Task: estimate the r2SCAN+D3(BJ) result for orpiment (arsenic trisulfide).
Answer: directionally averaged hole effective mass (harmonic mean) 1.135 m0

Q: What does LDA give for Ge<sub>4</sub>SSe<sub>2</sub>Te (R3m) (remark: doubtful: it relaxed to a cell whose proportions differ from the given one's by over 8%)?
A: The directionally averaged hole effective mass (harmonic mean) is 0.162 m0.

Q: What does r²SCAN give for F<sub>6</sub>InSb (R-3) (biaxially strained by -0.75% in the (0001) plane) (remark: doubtful)?
A: The directionally averaged hole effective mass (harmonic mean) is 1.742 m0.

Q: What does GGA-PBEsol give for gallium tantalate (Cmmm)?
A: The directionally averaged hole effective mass (harmonic mean) is 1.756 m0, the polycrystalline shear modulus in the Voigt-Reuss-Hill approximation is 101.5 GPa, the polycrystalline Young's modulus (Hill) is 261.5 GPa, the Poisson's ratio (Voigt–Reuss–Hill average) is 0.288 and the longitudinal sound velocity v<sub>l</sub> (polycrystalline) is 6.540 km s⁻¹.

Q: What does r²SCAN give for Ba<sub>2</sub>O<sub>5</sub>Sc<sub>2</sub> (C2/m) (remark: doubtful)?
A: The directionally averaged hole effective mass (harmonic mean) is 2.280 m0.

Q: What does r²SCAN give for Be<sub>2</sub>CuScTe<sub>4</sub> (Aem2) (remark: doubtful)?
A: The directionally averaged hole effective mass (harmonic mean) is 0.938 m0.

Q: What does r2SCAN+D3(BJ) give for thallium(I) oxide (R-3m) (uniaxial strain ε = -0.75% along [11-20]) (remark: doubtful)?
A: The directionally averaged hole effective mass (harmonic mean) is 0.266 m0.

Task: estimate the r2SCAN+D3(BJ) result for C<sub>8</sub>H<sub>6</sub>Cl<sub>4</sub> (P-1) (remark: doubtful).
Answer: directionally averaged hole effective mass (harmonic mean) 4.651 m0

Q: What does TASK give for HP-clinoenstatite magnesium metasilicate (remark: doubtful)?
A: The directionally averaged hole effective mass (harmonic mean) is 2.758 m0.

Q: What does TASK give for O<sub>2</sub>Se<sub>2</sub>Sr<sub>2</sub>Zr (I4/mmm)?
A: The directionally averaged hole effective mass (harmonic mean) is 0.508 m0 and the median of the optical transition energies is 7.734 eV.

Task: estimate the r²SCAN result for F<sub>2</sub>H<sub>2</sub>Sn (C2/c) (under 4 GPa).
Answer: directionally averaged hole effective mass (harmonic mean) 0.723 m0

Q: What does GGA-PBEsol give for Li3GaH6 (C2/m)?
A: The directionally averaged hole effective mass (harmonic mean) is 0.417 m0.

Q: What does LDA give for GeHfO3 (Pm-3m) (remark: doubtful)?
A: The directionally averaged hole effective mass (harmonic mean) is 1.636 m0.

Q: What does GGA-PBEsol give for Ga<sub>4</sub>MnO<sub>8</sub>Zn (F-43m) (biaxially strained by -1% in the (111) plane) (remark: doubtful)?
A: The directionally averaged hole effective mass (harmonic mean) is 3.530 m0.

Task: estimate the LDA result for C<sub>4</sub>H<sub>2</sub>N<sub>10</sub>O<sub>7</sub> (Pc) (under 3 GPa).
Answer: directionally averaged hole effective mass (harmonic mean) 2.879 m0

Task: estimate the GGA-PBEsol result for As<sub>2</sub>LaNa<sub>3</sub> (P-3m1).
Answer: directionally averaged hole effective mass (harmonic mean) 0.654 m0, polycrystalline shear modulus in the Voigt-Reuss-Hill approximation 27.39 GPa, polycrystalline Young's modulus (Hill) 67.16 GPa, stiffness matrix element C11 89.98 GPa and stiffness matrix element C12 27.37 GPa

Q: What does rev-vdW-DF2 give for TiSnPtS6 (P3m1) (+1.6% biaxial strain in the (0001) plane, other dimensions held) (remark: doubtful: the gap is so narrow that the bands may be inverted)?
A: The directionally averaged hole effective mass (harmonic mean) is 1.292 m0.

Task: estimate the GGA-PBEsol result for AgAlInLiS<sub>4</sub> (I-4) ([001]–[100] shear strain: +2.25%) (remark: doubtful).
Answer: directionally averaged hole effective mass (harmonic mean) 0.788 m0

Q: What does M06-SX give for Cl<sub>6</sub>NiSr (R-3) (remark: doubtful)?
A: The directionally averaged hole effective mass (harmonic mean) is 2.873 m0.

Task: estimate the mBJ result for AgBaPS<sub>4</sub> (I-4).
Answer: directionally averaged hole effective mass (harmonic mean) 3.131 m0 and median of the optical transition energies 7.570 eV

Q: What does HSE give for SiN2 (Pa-3) (+2.4% biaxial strain in the (001) plane, other dimensions held) (remark: doubtful)?
A: The directionally averaged hole effective mass (harmonic mean) is 0.680 m0.

Task: estimate the r²SCAN result for ZnCd7SeTe7 (Pmm2).
Answer: directionally averaged hole effective mass (harmonic mean) 0.215 m0

Q: What does r2SCAN+rVV10 give for alpha-SnSe (Pnma) (+4.5% shear strain between [100] and [001])?
A: The directionally averaged hole effective mass (harmonic mean) is 0.304 m0, the total energy per atom referenced to zero strain is 3.335 meV atom⁻¹ and the τ<sub>shear</sub> is 0.860 GPa.
When unstrained SnSe (Pnma) is measured, the hole mass is 0.35 m_e (photoemission).

Q: What does rVV10 give for C<sub>18</sub>H<sub>10</sub>Cl<sub>2</sub> (P-1) (under 2 GPa) (remark: doubtful: the cell isn't fully relaxed)?
A: The directionally averaged hole effective mass (harmonic mean) is 2.374 m0.